DFT results

Compound	Space group	measured	Functional	B_0 [GPa]
MnAu5	Cmmm	-	r2SCAN	142
tetragonal TiNb7	I4/mmm, #139	-	HSEsol	179
orthorhombic ordered In0.2Al0.8P0.8Sb0.2	Imm2, #44	-	PBEsol	75
tetragonal ordered Hf0.25Zr0.25Ti0.5PdCuIn	I-42m, #121	-	PET-OMat-S (machine-learned potential)	127
tetragonal MoCrNb4B4	P4/m, #83	-	PET-OMat-S (machine-learned potential)	252
NiSi	C2/m	NiSi (Pnma): bulk modulus 165 GPa (powder, 300 K, synchrotron X-ray diffraction in a diamond anvil cell)	r2SCAN	194
BaSrSeTe	R3m	-	PET-MAD-S 1.6 (machine-learned potential)	37
TiZnGa2	P4/mmm	-	PBEsol	118